Calculated properties

When CdHgC4N4Se2S2 (space group C2) is calculated with DSH, the calculated band-gap energy is 4.9 eV.

When Cu3AgLa2 (space group No. 25) is calculated with HSE06, the calculated band-gap energy is 0.0 eV.

We ran r²SCAN on Sr3SSe2 (space group No. 71) and found that its calculated band-gap energy is 2.7 eV.

When ScAgSeTe (space group R-3m) (at 1 GPa) is calculated with DD-r2SCANH, the calculated band-gap energy is 1.7 eV.

When HgCs2Se2 (Pbam) is measured, the optical gap is 3.0 eV (at an unstated temperature, by diffuse reflectance, on a powder). We ran LDA on HgCs2Se2 (space group No. 139) and found that its calculated band-gap energy is 1.6 eV.

When Sn3Te2I2 (space group No. 12) is calculated with LDA, the calculated band-gap energy is 0.6 eV.

When Ba4SiGeS4Se4 (space group No. 6) (-1.5% uniaxial strain along [010]) is calculated with PBEsol+D3, the calculated band-gap energy is 2.1 eV.

When Tl2HSBr (space group P4mm) (on the lattice of Tl2HSI) is calculated with DSH, the calculated band-gap energy is 2.9 eV.

When MgRb2SiS4 (space group No. 121) is calculated with DD-r2SCANH, the calculated band-gap energy is 5.9 eV.

We ran HSE06 on GaIn5As2P4 (space group No. 5) and found that its calculated band-gap energy is 1.1 eV.

We ran HSE06 on LaPdGe2Sn (space group I4mm) and found that its calculated band-gap energy is 0.0 eV.

Experiment gives unstrained WS2 (3R, R3m) an optical gap of 2.07 eV. We ran mTASK on 3R-WS2 (space group R3m) (+2.4% uniaxial strain along [1-100]) and found that its calculated band-gap energy is 1.2 eV.

We ran HISS+SOC on Mo4CaBaO8 (space group No. 38) (+3.6% uniaxial strain along [001], other dimensions held) and found that its calculated band-gap energy is 0.0 eV.

When Ni2CuW (space group No. 119) (on the lattice of WPtNi2) is calculated with HSE06, the calculated band-gap energy is 0.0 eV.

We ran HSE06 on Pb3MgSnS5 (space group R3m) and found that its calculated band-gap energy is 0.5 eV.

We ran WC on NbRhSn (space group F-43m) and found that its calculated band-gap energy is 0.7 eV.

We ran r²SCAN on Mg3Hg3Se2S4 (space group Cm) (on the lattice of Cd3Hg3Se2S4) and found that its calculated band-gap energy is 1.2 eV.

We ran N12-SX on VAl (space group Cmmm) and found that its calculated band-gap energy is 0.0 eV.

We ran HSE12 on Ti2GeO (space group No. 160) and found that its calculated band-gap energy is 0.0 eV.

When Cd2PbS3 (space group No. 44) is calculated with DD-RSH-CAM, the calculated band-gap energy is 2.9 eV.

We ran HISS on Al6P2AsSb3 (space group No. 156) and found that its calculated band-gap energy is 1.3 eV.

We ran HSE06 on NbTlNa2O4 (space group No. 121) and found that its calculated band-gap energy is 4.6 eV.

We ran HSE06 on Ag2Pt6B (space group No. 225) and found that its calculated band-gap energy is 0.0 eV.

When ordered Sn0.5Si2.5N4 (space group No. 6) is calculated with HSE06, the calculated band-gap energy is 4.5 eV.

When ZnBa2Te2F2 (space group No. 115) is calculated with PBE0, the calculated band-gap energy is 3.1 eV.

We ran HSE12s+SOC on AlCu2Au (space group No. 47) and found that its calculated band-gap energy is 0.0 eV.

We ran LDA on Ta2SiB (space group P63/mmc) (on the lattice of Ta2GaB) and found that its calculated band-gap energy is 0.0 eV.

We ran HSE06 on KCsGeCl6 (space group No. 216) and found that its calculated band-gap energy is 3.5 eV.

As measured, unstrained ZnS (zincblende, F-43m) has a band gap of 3.68 eV (300 K). We ran HSE06 on 15R-ZnS (+1.2% uniaxial strain along [11-20]) and found that its calculated band-gap energy is 3.4 eV.

We ran PBE0-1/3 on Hg2SnGeP4 (space group I-4) and found that its calculated band-gap energy is 1.8 eV.

When VMgPO2F8 (space group No. 8) is calculated with DD-RSH-CAM, the calculated band-gap energy is 8.3 eV.

As measured, SrSe (Fm-3m) has an optical gap of 3.73 eV (NaCl type, 300 K, absorption edge). We ran mBEEF on rock-salt SrSe (space group Fm-3m) and found that its calculated band-gap energy is 3.1 eV.